rVV10 predicts that rhombohedral S2 Tl1 Y1 (R-3m, rhombohedral) (lattice fixed to that of KYS2) has a hole eff. mass (directional harmonic avg.) of 0.320 m_e.
PBEsol gives rhombohedral Li1 S2 Y1 (R-3m, rhombohedral) a hole eff. mass (directional harmonic avg.) of 0.856 m_e, a polycrystalline shear modulus in the Voigt-Reuss-Hill approximation of 32.71 GPa, a VRH Young's modulus of 81.28 GPa, an elastic tensor component C11 of 120.1 GPa and an elastic tensor component C12 of 33.07 GPa.
PBEsol gives MgAg (R-3m) a density of electronic states g(E) within roughly 0.4 eV on either side of the Fermi level of 0.287 states/eV per atom.
PBEsol predicts that rock-salt zirconium carbide has a density of electronic states g(E) within roughly 0.2 eV on either side of the Fermi level of 0.153 states/eV per atom, a mean Fermi velocity ⟨vF⟩ of 5.603 10⁵ m/s, a ħω_p (directional average) of 3.216 eV and an orientationally averaged ρλ figure of merit of 30.28 10⁻¹⁶ Ω m².
WC predicts that trigonal Hg1 Pb2 Te3 (P-3m1, trigonal) has a bulk elastic modulus of 50 GPa.
PBE+D3(BJ) predicts that zinc-blende ZnSe (F-43m, cubic) (at p = 0.5 GPa) has an electron band mass of 0.10 m_e. Experiment gives ZnSe (zincblende, F-43m) at ambient pressure an electron mass of 0.17 m_e (300 K, density-of-states).
PBEsol gives trigonal Ca1 Ge2 Si2 (P-3m1, trigonal) a ρλ along the c-axis of 30.52 10⁻¹⁶ Ω m².
PET-OMAD-S (machine-learned potential) predicts that tetragonal Mo2 Ta1 (I4/mmm, tetragonal) has a bulk elastic modulus of 235 GPa.
MACE-MPA-0 (machine-learned potential) gives hexagonal tantalum diboride (+3.6% shear deformation between [1-100] and [0001]) a strain energy of 10.72 meV atom⁻¹ and a shear stress of 10.31 GPa.
PET-OMAD-S (machine-learned potential) gives tetragonal Al2 As1 In1 P2 (I-4m2, tetragonal) (remark: without LO-TO splitting) an ω_max(Γ) of 413 cm^-1.
LDA gives breithauptite (nickel antimonide) (at p = 15 GPa) (remark: doubtful) a mean Fermi velocity ⟨vF⟩ of 6.837 10⁵ m/s.
PBEsol on HSE06 bands+SOC predicts that rhombohedral Al2 Ga1 N4 Sc1 (R3m, rhombohedral) has a directionally averaged electron mobility at 300 K of 159.5 cm²/(V s), a μe,ab (300 K) of 176.7 cm²/(V s), an electron mobility (∥ c, 300 K) of 125.3 cm²/(V s), a directionally averaged hole mobility at 300 K of 107.2 cm²/(V s), a hole mobility in the ab plane at 300 K of 36.10 cm²/(V s) and a 300 K hole mobility along the crystallographic c axis of 249.5 cm²/(V s).
PBEsol predicts that cubic potassium fluoride (KF) (Fm-3m, cubic) (at p = 5 GPa) has a mean atomic volume of 17 Å³/atom. In experiments on KF (Fm-3m) at ambient pressure, the volume is 19.11 Å³/atom (diffraction).
PBEsol predicts that trigonal Au1 Cu1 In1 Pd1 (P3m1, trigonal) (remark: without LO-TO splitting) has an ω_max(Γ) of 204 cm^-1.
LDA (VWN) gives cubic boron arsenide (F-43m, cubic) ((001) biaxial strain, ε = +1%) a hole eff. mass (directional harmonic avg.) of 0.226 m_e.
PBE+D3(BJ) predicts that CuPt-ordered Ga0.5Al0.5As has an electron band mass of 0.06 m_e.